Calculated properties

## SbNbSe4 (C2/m)
r2SCAN+D3(BJ) results
unit-cell parameter a: 13.54 Å
lattice parameter b: 7.413 Å
c: 6.569 Å
density ρ: 5.700 g/cm3
mean nearest-neighbour distance: 2.609 Å
conventional unit cell angle β: 110.4 °

## Pb4Sn3Se2Te5 (Cm), Na substituting for Pb (site 4 of 4), 1 in 12
DFT (LDA) results
substitution energy E_sub: -0.75 eV

## Ir2Pt, (010) film, about 12 Å thick, with Rh for the outermost Ir
hybrid DFT (HSE06) results
vacuum work function: 5.46 eV

## RuS (ruthenium monosulfide), neutral S monovacancy (V_S) in a sheet, supercell of 36 atoms
r2SCAN+SOC results
vacuum work function: 4.98 eV

## Sr2Pd2Ga (Immm), (1 0 0) slab, t_film = 4.3 Å
DFT (LDA) results
electronic DOS in a window of about ±0.2 eV centered on the Fermi energy: 0.523 states/eV per atom

## Ta5Ni4P4 (P-1), neutral Ta vacancy (11-fold site), 26-atom cell
HISS results
electronic DOS in a window of about ±0.4 eV centered on the Fermi energy: 0.311 states/eV per atom

## Ni3SnSe4 (Amm2)
DFT (r2SCAN) results
unit-cell parameter a: 3.839 Å
lattice parameter b: 7.951 Å
c: 10.94 Å
density ρ: 6.071 g/cm3
mean nearest-neighbour distance: 2.357 Å
mean bond length at the Sn site for 4-fold coordination: 2.613 Å

## MoGe2 (molybdenum digermanide) (P6222), (0001) slab, t_film = 6.7 Å
MS0 results
remark: doubtful: it includes the strain energy of another functional's geometry
surface formation energy: 1.75 J/m²

## Ba3Si2As4 (C2/c)
hybrid DFT (HSE06) results
unit-cell parameter a: 9.606 Å
lattice parameter b: 17.56 Å
c: 7.767 Å
measured: a = 9.538, b = 17.425, c = 7.701 Å (structure determination, on the paper's own axes)

## Cu2P, (111) surface slab, ~12 Å thick, outermost Cu replaced by Ir
HISS+SOC results
electronic DOS in a window of about ±0.2 eV centered on the Fermi energy: 0.343 states/eV per atom

## CoCu2Al3 (P3m1), neutral C interstitial, 54-atom cell, from the pure elements
DFT (r2SCAN) results
defect formation enthalpy ΔH_f: 1.13 eV

## Ba2Ag4SnGe3 (P-4m2)
HSE12 results
electronic DOS in a window of about ±0.4 eV centered on the Fermi energy: 0.400 states/eV per atom

## MgHg4Se3STe (C2221)
MS1 results
remark: doubtful: it includes the strain energy of another functional's geometry
ΔE_mix vs. I-4m2 MgHg4S4Te and I-4m2 MgHg4Se4Te: -13.14 meV/atom

## Co2B (dicobalt boride) (I4/mcm)
MS2 results
total magnetic moment per atom: 0.84 μB/atom
measured: saturation moment per atom 0.507 μB (Al2Cu type, bulk magnetic measurements)

## SrMgAg, (100) surface slab, approximately 9 Å thick, indexed in the ordered unit cell, with Hg on the outermost Ag sites
DFT (r2SCAN) results
vacuum work function: 3.04 eV

## Li2HgBr4 (I-42m), neutral Li on the Hg site (Li_Hg), 35-atom supercell, elemental reference states
optB86b-vdW results
remark: doubtful: it includes the strain energy of another functional's geometry
defect formation enthalpy ΔH_f: -0.88 eV